Computed values

crystal, space group, system, theory, remark, atomic volume [Å^3/atom], expt.
Ga2InN3, P3m1, -, PBE, -, 13.3, -
Li2SrTaNbO7, I4mm, "superlattice, 1/1 stacking", MACE-MPA-0+D3(BJ) (machine-learned potential), -, 12.1, -
CdHg2Se3, C2, -, MACE-MPA-0 (machine-learned potential), doubtful: it relaxed to a cell whose proportions differ from the given one's by over 8%, 29.4, -
zinc-blende GaN, F-43m, -, PBE, -, 12.2, GaN (P63mc): volume 11.52 Å³/atom (diffraction)
GeSi2C3, P63mc, -, PET-OMat-S (machine-learned potential), -, 11.0, -
HfZrCN, P-6m2, "superlattice, 4/4 stacking", PET-MAD-S 1.6 (machine-learned potential), -, 12.3, -
RuPtNi2Si2Ge2, Pm, "superlattice, 1/1 stacking", revPBE, doubtful: it relaxed to a cell whose proportions differ from the given one's by over 8%, 14.5, -
fcc platinum, -, -, PET-OMat-S (machine-learned potential), -, 15.6, volume 15.09 Å³/atom (diffraction)
ordered Cd0.25Hg0.25Zn0.5Se, P3m1, "superlattice, 1/1 stacking", Stillinger-Weber (force field), -, 25.2, -
LaYCl6, P-6, -, MACE-MPA-0 (machine-learned potential), -, 26.0, -
Fe2Pt4CuNi, Pmma, "superlattice, 2/2 stacking", EAM (force field), -, 12.8, -
PdPtBiSn, P3m1, "superlattice, 1/1 stacking", PBEsol, -, 21.1, -
Fe2NiPtB4, Pm, 2 + 2 superlattice, PET-OMat-S (machine-learned potential), -, 8.7, -
CsNaS, P4/nmm, -, PBE+D3(BJ), -, 29.4, volume 30.43 Å³/atom (diffraction)
Mg3Sb2As4, P-43m, -, PBEsol, -, 27.8, -
TiSnSe4, P2221, "superlattice, 2/2 stacking", SevenNet-l3i5 (machine-learned potential), -, 32.9, -
ordered Cd0.75Zn0.25S0.5Se0.5, Pm, -, PBE, -, 26.3, -
ordered SnTe0.5Se0.5, P4/mmm, -, SevenNet-l3i5 (machine-learned potential), -, 30.3, -
silver subfluoride (Ag2F), P-3m1, -, PBEsol, -, 14.3, volume 14.56 Å³/atom (diffraction)
YIrMg, Imma, -, PBEsol, -, 19.5, -
HfZrO4, I-4m2, 1 + 1 superlattice, PET-MAD-S 1.6 (machine-learned potential), -, 14.2, -
La4BiSbO4, P4/mmm, "superlattice, 1/1 stacking", r2SCAN, -, 23.3, -
TiPtSi2, Pmn21, -, optB88-vdW, -, 15.7, -
ordered Ba0.5Sr0.5ZnNF, P21/m, "superlattice, 2/2 stacking", PET-MAD-S 1.6 (machine-learned potential), -, 15.2, -
Pb3CdTe4, C2/m, -, LDA, -, 30.7, -
VWSi2C4, P3m1, 2 + 2 superlattice, PET-MAD-S 1.6 (machine-learned potential), -, 11.2, -
ordered BaTe0.5Se0.5, P4/mmm, "superlattice, 3/3 stacking", CHGNet 0.3.0 (machine-learned potential), -, 41.3, -
MgSO, R3m, -, PBEsol, -, 14.4, -
strontium dihydride, Fm-3m, -, PET-OMat-S+D3(BJ) (machine-learned potential), -, 16.3, "SrH2 (Pnma): volume 14.93 Å³/atom (293 K, diffraction)"
ordered Mg0.5Cd0.25Zn0.25S, C2/m, -, PBEsol, -, 17.6, -
BaSrZnMoO6, R-3m, 2 + 2 superlattice, PET-OMAD-S+D3(BJ) (machine-learned potential), -, 12.5, -
BaPbSn2O6, P4/mmm, -, PBEsol, -, 13.8, -